Computed values

Al2TeSe, sheet by HSE06@PBE (remark: doubtful) -> electron affinity (EA) 3.30 eV
CdPbSSe (R3m), (11-20) surface, 6.1 Å film by PBE -> electron affinity (EA) 3.03 eV
3C-silicon carbide(110) slab, 10.8 Å film, hydrogen-capped by LDA -> electron affinity (EA) 3.23 eV
Al2B2N3P(010) slab (Cm), 6.7 Å film by PBE -> electron affinity (EA) 3.22 eV
AsSbSe2Te (R3m), two-dimensional (2D) nanosheet, 2 layers by LDA (remark: doubtful) -> electron affinity (EA) 4.92 eV
Zn2SSe(11-20) slab (R3m), 7.8 Å film by LDA -> electron affinity (EA) 3.79 eV
SnGe3(11-20) slab (R3m), 4.2 Å film, hydrogen-capped by PBEsol -> electron affinity (EA) 3.28 eV
keatite (silica), (001) facet, 9.1 Å film by PBE0@PBE -> electron affinity (EA) 3.78 eV [experiment: SiO2 (amorphous): electron affinity = 0.9 eV (298 K)]
Ga2Al2N3P (P3m1), (11-20) surface, 6.6 Å film by PBE -> electron affinity (EA) 3.79 eV
zirconium dioxide (ZrO2) (C2/m), (100) facet, 6.3 Å film by revPBE -> electron affinity (EA) 2.96 eV [experiment: ZrO2 (phase not stated): electron affinity = 2.5 eV]
CdI2-type magnesium bromide, two-dimensional (2D) nanosheet, 1 layer by r²SCAN+D3(BJ) -> electron affinity (EA) 1.98 eV
Sc2Sb2Se2STe3, two-dimensional (2D) nanosheet by PBE (remark: doubtful) -> electron affinity (EA) 4.61 eV
InGaNAs(11-20) slab (P3m1), 5.6 Å film by PBEsol -> electron affinity (EA) 4.53 eV
CuI (P3m1), sheet, 2 layers by r2SCAN -> electron affinity (EA) 2.64 eV [experiment: CuI (F-43m): electron affinity = 3 eV]
alpha-germanium monosulfide, two-dimensional (2D) nanosheet, 2 layers by LDA -> electron affinity (EA) 3.75 eV [experiment: GeS (Pnma): electron affinity = 4.11 eV (photoemission ionisation energy minus band gap)]
Sn3GeSi2 (Imm2), (010) surface, 8.6 Å film, hydrogen-capped by revPBE -> electron affinity (EA) 3.80 eV
Ga4AlAs5 (I-4), (100) surface, 13.6 Å film by PBEsol -> electron affinity (EA) 3.57 eV
Zn5S3SeTe(010) slab (Imm2), 7.9 Å film by PBEsol -> electron affinity (EA) 3.66 eV
hafnia (HfO2) (Pbca), (001) facet, 5.0 Å film by r2SCAN -> electron affinity (EA) 3.90 eV [experiment: HfO2 (phase not stated): electron affinity = 2.5 eV]
δ-gallium selenide (P6_3mc), two-dimensional (2D) nanosheet, 3 layers by PBE+D3(BJ) -> electron affinity (EA) 4.05 eV [experiment: GaSe (phase not stated): electron affinity = 3.35 eV]
CsBaI3(010) slab (Pnma), 7.9 Å film by PBEsol -> electron affinity (EA) 2.02 eV
InGaSb2 (P3m1), (11-20) surface, 8.9 Å film by LDA -> electron affinity (EA) 3.98 eV
rocksalt silver chloride(110) slab (Fm-3m), 21.2 Å film by PW91 -> electron affinity (EA) 4.61 eV [experiment: AgCl (Fm-3m): electron affinity = 3 eV]
GeSiO4(010) slab (Cmmm), 9.3 Å film by HSEsol -> electron affinity (EA) 5.38 eV
MgPbO2(100) slab (P4/nmm), 6.0 Å film by HSE06@PBE -> electron affinity (EA) 2.86 eV
CdHgTe2(11-20) slab (R3m), 6.9 Å film by PBE+D3(BJ) -> electron affinity (EA) 3.59 eV
indium monosulfide (InS) (P6_3/mmc), two-dimensional (2D) nanosheet, 4 layers by HSE06@PBE -> electron affinity (EA) 4.60 eV
GaAlP2 (P3m1), (11-20) surface, 5.8 Å film by PBEsol -> electron affinity (EA) 4.65 eV
germanium-I(001) slab, 7.1 Å film, hydrogen-capped by PBEsol -> electron affinity (EA) 3.46 eV
CuPt-ordered In2SbAs (R3m), (11-20) surface, 9.1 Å film by RPBE -> electron affinity (EA) 3.74 eV
Al5Ga3Te4Se4, two-dimensional (2D) nanosheet by PBEsol (remark: doubtful) -> electron affinity (EA) 3.94 eV
magnesium plumbide (Mg2Pb), slab model of the (110) surface, about 10 Å thick, with Sn for the outermost Pb by r2SCAN -> electron affinity (EA) 3.39 eV